Calculated properties

Compound	Symmetry	Case	Functional	Remark	Result	observed
1T-SnSe2	P-3m1	+0.75% uniaxial strain along [1-100]	rVV10	doubtful: the gap is so narrow that the bands may be crossed or inverted	computed band gap E_g 0.10 eV	unstrained SnSe2 (1T layered hexagonal (trigonal), P-3m1): band gap 1.0 eV (optical absorption)
LaBiGa2O6	#146	-	RPA@r2SCAN	-	formation energy -2.32 eV atom⁻¹	-
Ag2ScGaSe2Te2	#5	-	DFT-r2SCAN	without LO-TO splitting	highest Γ-point phonon frequency 277 cm^-1	-
ordered ZrSe0.25S0.75	#107	-	DFT-HSE06	-	electronic density of states near the Fermi level (within about 0.4 eV) 0.446 states/eV per atom; Γ-point frequency of the computational cell's topmost phonon branch 322.0 cm^-1	-
KTlPb2Cl6	R3	+2% biaxial strain in the (10-10) plane	DFT-r2SCAN	-	volume 33.9 A^3/atom	-
KYS2	#164	-	SCAN	-	formation energy -2.19 eV atom⁻¹	-
Hf4C3N	P4/mmm	-	DFT-PBEsol	-	K_0 258 GPa	-
ordered Hf2Ge0.5Si0.5	#97	-	DFT-r2SCAN	-	electronic density of states near the Fermi level (within about 0.4 eV) 0.412 states/eV per atom	-
NaScGeO4	I-4	-	DFT-PBEsol	-	G_VRH 16.86 GPa; polycrystalline Young's modulus (Hill) 44.33 GPa; single-crystal elastic constant C11 53.18 GPa; single-crystal elastic constant C12 27.59 GPa; single-crystal elastic constant C13 34.96 GPa	-
ZnTe	F-43m	+1.5% uniaxial strain along [111]	DFT-r2SCAN	-	computed band gap E_g 1.70 eV	unstrained ZnTe (sphalerite, F-43m): band gap 2.2 eV
YSc3C2	#166	-	HSE12s	-	volume 19.0 A^3/atom	-
MgScPtAg	#216	-	DFT-PBEsol	-	single-crystal elastic constant C44 56.59 GPa; ν_H 0.347; polycrystalline longitudinal sound velocity 4.277 km s⁻¹; polycrystalline transverse sound velocity 2.070 km s⁻¹; elastic Debye temperature θ_D 268.2 K	-
monoclinic gallium(III) oxide	-	-1.2% isotropic strain within the (100) plane	DFT-PBEsol	-	softest optical mode frequency at q = 0 (negative if unstable) 104.1 cm^-1; average ε_∞ 4.145; directionally averaged long-wavelength refractive index 2.036	unstrained Ga2O3 (C2/m): electronic permittivity 3.72 (square of refractive index); unstrained Ga2O3 (β, C2/m): refractive index 1.95 (at 589 nm)
BaSr2La4O9	#146	-	MACE-MPA-0 (machine-learned potential)	-	elastic Debye temperature θ_D 251.8 K	-
CaAu2Si	#166	-	HSE12s	-	electronic density of states near the Fermi level (within about 0.2 eV) 0.354 states/eV per atom; mean magnitude of the group velocity on the Fermi surface 8.654 10⁵ m/s	-
ordered Mg0.5Cd0.5O	#59	-	PET-OMAD-S (machine-learned potential)	-	volume 11.3 A^3/atom	-
chalcopyrite cadmium silicon arsenide	#122	-	DFT-r2SCAN	-	G_VRH 34.83 GPa; polycrystalline Young's modulus (Hill) 89.41 GPa; single-crystal elastic constant C11 105.5 GPa; single-crystal elastic constant C12 49.81 GPa; single-crystal elastic constant C13 55.23 GPa; single-crystal elastic constant C33 89.25 GPa	-
Sr2CoAuC	#123	-	DFT-r2SCAN	without LO-TO splitting	highest Γ-point phonon frequency 695 cm^-1	-
HfNb2Mo3	#65	-	DFT (LDA)	-	volume 16.4 A^3/atom	-
BaMgPtGe2	I-4m2	-	DFT-HSE06	-	volume 22.0 A^3/atom	-
NbW2Mo	#216	-	DFT-HSE06	-	computed band gap E_g 0.00 eV	-
Pb6S2Te3Se	#8	-	DFT-r2SCAN	doubtful	reciprocal of the direction-averaged inverse hole effective mass 0.151 m_0	-
CdZn5S4Se2	#156	-	DFT-PBEsol	-	single-crystal elastic constant C13 43.25 GPa; single-crystal elastic constant C33 133.6 GPa; single-crystal elastic constant C44 23.30 GPa; ν_H 0.321; polycrystalline longitudinal sound velocity 4.740 km s⁻¹; polycrystalline transverse sound velocity 2.435 km s⁻¹	-
CdSnPAs	#24	-2% isotropic strain within the (100) plane	N12	-	volume 25.8 A^3/atom	-